DFT results

Compound	Symmetry	Case	Functional	Remark	Result	measured
TiSn2S3Se3	P3m1	+2.4% biaxial strain in the (0001) plane	PBE+D3(BJ)	-	strain component in the direction normal to (0001) -2.041 %	-
HMnO2	Cmcm, no. 63	-	DFT-PBEsol	-	ΔEf -1.4 eV per atom	HMnO2 (monoclinic, P21/c): formation enthalpy -577 kJ/mol (298 K)
ordered W0.5Mo0.5SSe	Pm, no. 6	-	PBE0@PBE	-	calculated minimum vertical band gap 2.418 eV	W0.5Mo0.5SSe (alloy, P63/mmc): optical gap 1.74 eV (nanostructure, UV-Vis absorbance)
SbAlP2	Cm, no. 8	-	DFT-PBE	doubtful	directionally averaged hole effective mass (harmonic mean) 0.545 m_e	-
Ag3Cu2PdSn2	R3m, no. 160	-	DFT-PBEsol	-	electronic density of states near the Fermi level (within about 0.2 eV) 0.294 states/eV per atom	-
MgAgZn2	Fm-3m, no. 225	-	PET-OMat-S (machine-learned potential)	-	elastic stiffness c11 61.28 GPa; elastic stiffness c12 72.11 GPa; elastic stiffness c44 50.52 GPa	-
ZrGa2-type TiAl2	-	+5.4% shear strain between [010] and [100]	EAM (force field)	-	strain-induced change in total energy 12.22 meV per atom; shear stress τ 4.327 GPa	-
YInN2	I4_1/amd, no. 141	-	DFT-PBE	-	ΔEf -0.7 eV per atom	-
LuH3O3	P6_3, no. 173	+1.5% biaxial strain in the (11-20) plane	DFT-PBE	-	electron band mass 0.45 m_e	-
SrNb2V2O11	R-3m, no. 166	-	DFT-r2SCAN	-	magnetization M 0.0 μ_B/atom	-
Al4Se3S	P3m1	-1.5% biaxial strain in the (0001) plane	HSE06@PBE	-	calculated minimum vertical band gap 3.131 eV	-
ordered YTa0.5Nb0.5O4	P2, no. 3	-	HSE06@PBE	-	calculated minimum vertical band gap 5.830 eV	-
Mn2NiPd	P4/mmm, no. 123	-	DFT-PBE	-	magnetization M 0.0 μ_B/atom	-
ordered Cd0.5Hg0.5O	P4/mmm, no. 123	-	SevenNet-l3i5 (machine-learned potential)	-	cell volume per atom 14 Å³/atom	Cd0.5Hg0.5O (C2/m): volume 15.04 Å³/atom (diffraction)
TiO2-II	Pbcn	-	DFT-r2SCAN	-	cell volume per atom 10 Å³/atom	TiO2 (P42/mnm): volume 10.41 Å³/atom (diffraction)
InCuO	P2/c, no. 13	+1.5% uniaxial strain along [100]	DFT-PBEsol	-	longest Cu bond length in the first coordination shell 1.807 Å	-
FeB	Pnma	-	DFT-PBEsol	-	magnetization M 0.6 μ_B/atom	saturation moment per atom 0.56 μB (extrapolated to 0 K)
BaSrTi2O6	Fm-3m	at 7.5 GPa	DFT-PBE	-	lattice constant a 7.861 Å; density 5.697 g/cm^3; mean NN distance 2.128 Å; minimum distance from Ba to its nearest neighbors 2.779 Å; longest Ba bond length in the first coordination shell 2.779 Å; volumetric change -4.009 %	-
YLuO3	P-3m1, no. 164	-	SevenNet-0 (machine-learned potential)	-	ΔEf -3.6 eV per atom	-
KMn3TaO9	Pmn2_1, no. 31	-	DFT-r2SCAN	-	magnetization M 0.6 μ_B/atom	-
ordered Hf0.8Ti0.2S0.4Se1.6	P3m1, no. 156	-	r2SCAN+D3(BJ)	-	calculated minimum vertical band gap 0.391 eV	-
ordered NaTa0.5Nb0.5O3	R3, no. 146	-	DFT-PBEsol	-	cell volume per atom 13 Å³/atom	-
LiTiPd2	Fm-3m, no. 225	-	DFT-PBEsol	-	cell volume per atom 14 Å³/atom	-
Na5Mn2Ni5O12	C2, no. 5	-	PBE+U	-	maximum atom-resolved spin moment 3.260 μB	-
BiLiOS	P4/nmm, no. 129	-	PBE+D3(BJ)	without LO-TO splitting	highest Γ-point phonon frequency 498 cm^-1	-
Pt2Cu3	I4/mmm, no. 139	-	DFT-PBE	-	density 14.38 g/cm^3; mean NN distance 2.568 Å; lattice constant a 2.760 Å; mean distance between the copper site and the 12 closest atoms 2.626 Å	-
MnI2	C2/m, no. 12	-1.6% uniaxial strain along [010]	rev-vdW-DF2	-	cell volume per atom 32 Å³/atom	-
Sc3PbC	Pm-3m	-	DFT-r2SCAN	-	B0 103 GPa	-
Ta2HfC3	Immm, no. 71	-	DFT (LDA)	-	electronic density of states near the Fermi level (within about 0.2 eV) 0.282 states/eV per atom	-
NiSi	Pnma, no. 62	on the lattice of TiSi	DFT-PBEsol	-	electronic density of states near the Fermi level (within about 0.4 eV) 0.571 states/eV per atom	-
Li3PO4	Pmn2_1, no. 31	on the lattice of Li3VO4	DFT-r2SCAN	-	directionally averaged hole effective mass (harmonic mean) 3.554 m_e	-
Sr2PbNbO6	P4/mmm, no. 123	-	DFT-r2SCAN	-	cell volume per atom 15 Å³/atom	-